According to HSE06, OsGe (space group No. 198) has a computed energy gap of 0.98 eV.
According to r²SCAN0, wurtzite MgTe (space group P63mc) has a computed lowest direct band-gap energy E_dir of 4.370 eV. When MgTe (P63mc) is measured, the band gap is 3.49 eV (β, wurtzite, direct).
At the HSE06@PBE level, a sheet of BiSbSe3 (uniaxially strained by -1% along a shortest lattice vector) (remark: doubtful) shows an ionization energy of 5.95 eV.
According to r2SCAN, Y2ScInN4 (space group No. 10) has a lattice parameter a of 5.787 Å, a b-axis lattice constant of 3.366 Å, a c-axis lattice parameter of 5.852 Å, a D_calc of 6.114 g cm⁻³, an average nearest-neighbor distance of 2.346 Å and a conventional-cell β of 110.3 degrees.
According to vdW-DF, cubic perovskite rubidium zinc fluoride (space group No. 221) (remark: without LO-TO splitting) has a maximum zone-center phonon frequency (no LO-TO splitting) of 346 cm⁻¹.
According to PBEsol, lithium indium oxide (space group No. 141) (biaxially strained by +1.5% in the (001) plane) has a static dielectric constant of 24.0.
According to PBE, a sheet of As4S3Se3 (+1% biaxial strain in its plane) (remark: doubtful) has an ionization energy of 5.31 eV.
At the WC level, BaFe2HfO6 (space group No. 155) (remark: not the ground state; doubtful: it includes the strain energy of another functional's geometry) shows an E_form of -2.29 eV atom⁻¹.
At the rev-vdW-DF2 level, VPtTe4 (space group No. 10) shows an average DOS within approximately ±0.2 eV of the Fermi level of 0.584 states/eV per atom, an electron spin polarization in an energy window around EF of 46.33 % and a max. atomic spin moment ms of 1.541 μB.
At the PET-OMat-S (machine-learned potential) level, TiNb2TaC4 (space group No. 10) (biaxially strained by +1.2% in the (100) plane) shows an E_strain of 4.942 meV atom⁻¹ and a mean in-plane normal stress in the tension-positive convention of 5.979 GPa.
According to SCAN, YScIn2N4 (space group No. 74) (ordered Imma structure with 62% unlike-atom pairs) has a computed energy gap of 0.59 eV.
At the r²SCAN+D3(BJ) level, mercuric oxide (space group No. 154) shows a volume per atom of 16.2 Å^3/atom. As measured, HgO (Imm2) has a volume of 16.13 Å³/atom (diffraction).